Computed values

formula	space group	theory	remark	result	experiment
BiAs3Se6	P21/m	r2SCAN+rVV10	-	hole effective mass along b 0.44 m_e; mh* (16° from a) 0.64 m_e; hole effective mass at 16° from the normal to the ab plane 4.2 m_e	-
MnPd4Pt	P2/m	r²SCAN	metallic, and in good metals electrons carry most of the heat	Pugh's ratio B/G 3.04; longitudinal acoustic velocity 4.57 km/s; S-wave velocity VS 2.19 km/s; mean sound speed 2.46 km/s; Debye temperature (ΘD) 297 K; κL,min 0.82 W m-1 K-1	-
Nb2Pt9Cu	P4/mmm	r²SCAN	-	incompressibility 256 GPa	-
Ba2CaSn6	P-3m1	r²SCAN	-	Ba 5p orbital occupancy per atom 6.0; Ba 5p-band center vs. EF (occupied states) -14.36 eV; Sn 5s orbital occupancy per atom 1.6; Sn 5s-band center vs. EF (occupied states) -7.29 eV; Sn 5p orbital occupancy per atom 3.0; Sn 5p-band center vs. EF (occupied states) -2.66 eV	-
KEuPSe4	Pnma	r2SCAN+rVV10	-	calculated electronic band gap 0.1 eV	KEuPSe4 (P21/m): band gap = 1.88 eV
MgPd6In	P-6m2	r²SCAN	-	shortest Mg–Pd bond length 2.79 angstrom; shortest Pd–Pd bond length 2.79 angstrom; shortest Pd–In bond length 2.80 angstrom	-
Ni(SO4)2	C2/m	r2SCAN+U+rVV10	-	volume per atom 12 Å^3/atom	-
HfNb2Ge	Cmcm	r²SCAN	-	perceptual lightness L* 79; colour parameter a* 1; b* (CIELAB color) 5; chroma (C*ab) 5	-
ZrPt5As	P4/mmm	r²SCAN	-	modulus of rigidity (G) 52.5 GPa; E 145 GPa; negative ratio of transverse to axial strain 0.38; ρ 16.3 g/cm3; K 202 GPa; universal elastic anisotropy index 0.45	-
Fe7GaN2	Fm-3m	r²SCAN	-	unscreened Drude plasma energy 3.17 eV; lowest bulk plasmon energy 15.36 eV; total solar absorptance of an opaque surface 46 %; fraction of daylight transmitted by a 10-nm-thick film 25 %; mean imaginary dielectric constant ε₂ due to interband transitions at wavelengths of 800 to 2500 nm 35	-
DyCo6Ge6	P6/mmm	r²SCAN	-	volume-normalised absorption cross-section of a small spherical particle in water over 400–700 nm 12 μm²/μm³; volume-normalised absorption cross-section of a small spherical particle in water over 700–1350 nm 4.7 μm²/μm³	-
LiTl2AlCl6	Fm-3m	r²SCAN	-	shortest Al–Cl bond length 2.33 angstrom; shortest Li–Cl bond length 2.56 angstrom; shortest Tl–Cl bond length 3.46 angstrom	-
CaScSn6	P4/mmm	r²SCAN	-	worst-axis ρ0λ 14.8 ×10⁻¹⁶ Ω m²	-
Sc4As2TeSe	P2/m	r²SCAN	-	formation energy per atom -1.6 eV per atom	-
Na2LaPuO6	P21/c	r2SCAN+U	-	average Bader volume of Na 8.6 Å³; average Bader volume of La 19.1 Å³; average Bader volume of Pu 13.0 Å³; average Bader volume of O 15.8 Å³	-
La8FeSn2	C2/m	r²SCAN	-	worst-axis ρ0λ 42.2 ×10⁻¹⁶ Ω m²; spin polarization of the current -2 %	-
NaTl2AcBr6	P21/c	r2SCAN+rVV10	-	Br 4p orbital occupancy per atom 5.4; VBM-referenced center of mass of the occupied Br 4p partial DOS -1.44 eV	-
ThNI	P4/nmm	r2SCAN+rVV10	-	C11 146 GPa; C12 37.0 GPa; C13 16.7 GPa; C33 27.8 GPa; C44 15.7 GPa; C66 67.4 GPa	-
ScAgAl	P-62m	r²SCAN	-	shortest Ag–Al bond length 2.66 angstrom; shortest Sc–Ag bond length 2.88 angstrom	-
MnPd3Cu4	I4/mmm	r²SCAN	-	density of states at the Fermi level 0.42 per eV per atom	-
germanium oxide (GeO2)	Pna21	r²SCAN	-	shortest Ge–O bond length 1.74 angstrom	-
GaCr5S8	Cm	r²SCAN	-	largest spin magnetic moment in an atom-centered sphere 2.72 μB	-
Rb2Al2Sb3	C2/m	r2SCAN+rVV10	-	average Bader charge of Rb 0.74 e; average Bader charge of Al 1.57 e; average Bader charge of Sb -1.54 e	-
BaYBO4	P21/m	r²SCAN	-	electron effective mass me* at 6° from c 0.84 m_e; effective electron mass in the b direction 0.85 m_e; electron eff. mass (6° off the (100) normal) 3.9 m_e	-
(HNO3)(XeF2)	Pnma	r2SCAN+rVV10	-	pressure coefficient of the band gap dE_g/dP -36.7 meV/GPa; calculated band-gap deformation potential dE_g/d ln V 0.57 eV; calculated hydrostatic deformation potential of the lowest direct gap (dE/d ln V) 0.35 eV; K 15.6 GPa	-
BaBi4Cu3O12	Im-3	r2SCAN+U	-	highest zero-field quadrupole resonance frequency of the O nuclei 1.84 MHz	-
Hf2Pd2GaBi	I-42d	r²SCAN	-	average Bader volume of Hf 15.6 Å³; average Bader volume of Pd 23.1 Å³; average Bader volume of Ga 19.2 Å³; average Bader volume of Bi 27.9 Å³	-
PbPuCl6	R-3	r2SCAN+U	-	Pu magnetic moment 3.88 μB	-
α-calcium metasilicate	C2/c	r²SCAN	-	C44 69.0 GPa; C55 70.8 GPa; C66 42.1 GPa; C15 4.3 GPa; C25 3.2 GPa; C35 -4.6 GPa	-
Sr2BeZrS5	Cmc21	r²SCAN	-	unsigned quadrupole coupling constant (QCC) of Zr 33.4 MHz; highest zero-field quadrupole resonance frequency of the Zr nuclei 9.94 MHz	-
La4IrO7	C2/m	r²SCAN	-	μ_0M_s 0.021 T; P(EF) 26 %	-
Sr2CdWO6	P21/c	r²SCAN	-	C46 -3.4 GPa	-